At the DFT-HSE06 level, aluminum oxide (P21/c, No. 14) shows a lattice constant a of 3.159 Å, a lattice constant b of 12.02 Å, a lattice constant c of 5.200 Å, a density of 3.559 g/cm³, a mean distance to the nearest neighbour of 1.807 Å and a β of the conventional cell of 105.6 °. Experiment gives Al2O3 (trigonal, R-3c) a density of 3.9 g/cm³. According to DFT-r2SCAN, KAgInCl6 (C2, No. 5) has a lattice constant a of 6.988 Å, a lattice constant b of 11.08 Å, a lattice constant c of 6.828 Å, a density of 2.990 g/cm³, a mean distance to the nearest neighbour of 2.546 Å and a β of the conventional cell of 94.28 °. According to DFT-r2SCAN, Pb3Sn2HgTe6 (Pm, No. 6) (remark: doubtful: the cells may differ in a second way, such as a distortion that only some of them made, so their differences needn't come from the stated change) has a lattice constant a of 7.886 Å and a lattice constant c of 11.25 Å. According to DFT-r2SCAN, Au_{Fe} in iron monoboride (Cmcm, No. 63) (1 of 12 replaced) has a lattice constant a of 2.970 Å, a lattice constant b of 7.656 Å, a lattice constant c of 2.954 Å, a mean distance from the doped site to its 7 nearest neighbours of 2.300 Å and a change in volume per atom of 4.196 %. At the DFT-r2SCAN level, Mn_{In} (11-fold site) in Ni2In3 (P-3m1, No. 164) (1 of 18 replaced) shows a lattice constant a of 4.368 Å, a lattice constant c of 5.278 Å, a mean distance from the doped site to its 11 nearest neighbours of 2.833 Å and a change in volume per atom of -0.871 %. At the DFT-PBEsol level, Au_{Ni} in B2 NiMn (1 of 16 replaced) shows a lattice constant a of 2.889 Å, a mean distance from the doped site to its 8 nearest neighbours of 2.586 Å and a change in volume per atom of 2.093 %. According to DFT-HSE06, O_{F} in α-aluminium fluoride (R-3c, No. 167) (1 of 24 replaced) has a lattice constant a of 4.988 Å, a lattice constant c of 12.52 Å, a mean distance from the doped site to its 2 nearest neighbours of 1.850 Å and a change in volume per atom of 0.212 %. At the DFT-PBEsol level, M-type GdTaO4 (C2/c) shows a lattice constant a of 6.993 Å, a lattice constant b of 11.01 Å, a lattice constant c of 5.063 Å, a density of 8.963 g/cm³, a mean distance to the nearest neighbour of 1.967 Å and a β of the conventional cell of 130.1 °. When it is measured, b = 11.07 Å (on the paper's own axes).